When niobium replacing scandium in ScIrCoGa in #216 (site fraction 1/8) is calculated with PBEsol, the density of states within about 0.4 eV of the Fermi energy is 0.444 states/eV per atom, the spin polarization near the Fermi level is 21.97 %, the total spin moment m<sub>s</sub> of the cell is 1.914 μB and the largest single-site spin moment (m<sub>max</sub>) is 0.316 μB.
We ran r2SCAN+SOC on AlB2-type CrB<sub>2</sub> and found that its density of states within about 0.4 eV of the Fermi energy is 0.398 states/eV per atom, its largest single-site spin moment (m<sub>max</sub>) is 2.159 μB and its largest magnitude of the atomic orbital moment μ<sub>L</sub> is 0.010 μB. Experiment gives it an ordered moment of 0.5 μB (for Cr, in a cycloidal order, by neutron scattering, on a very thin sample).
We ran LDA on PbO<sub>2</sub> in #62 (remark: doubtful: the average over energy may be far from the value at the Fermi level itself, and can even change the other way) and found that its density of states within about 0.4 eV of the Fermi energy is 0.549 states/eV per atom.
We ran PBEsol on boron replacing silicon (site 3 of 5) in Ta<sub>3</sub>Si<sub>5</sub>C<sub>8</sub> in #6 (site fraction 1/10) and found that its density of states within about 0.4 eV of the Fermi energy is 0.337 states/eV per atom.